{"formula": "LaGaSe3", "sg": "Imma", "xc": "PET-OMAD-S (machine-learned potential)", "ΔE relative to R-3c [meV/atom]": 8.04}
{"formula": "MgCd3Te4", "sg": "P3m1, #156", "case": "+3% strain applied along the [11-20] axis", "xc": "PBE", "lattice constant a [Å]": 4.635, "unit-cell parameter c [Å]": 15.10, "ρ [g/cm3]": 5.048, "average nearest-neighbor distance [Å]": 2.841, "distance from cadmium to the closest atom in its first coordination shell [Å]": 2.850, "largest Cd–ligand distance in the first coordination shell [Å]": 2.874}
{"formula": "3R-MoSe2", "case": "under biaxial strain of -0.75% in the (0001) plane", "experiment": "MoSe2 (3-layer polytype, R3m): optical gap = 1.4 eV (nanostructure, 2 layers, 4 K, photoluminescence)", "xc": "LDA (VWN)", "calculated Eg [eV]": 0.72}
{"formula": "AlSc2InN4", "sg": "P4/mmm, #123", "xc": "SevenNet-0 (machine-learned potential)", "bulk modulus K [GPa]": 199}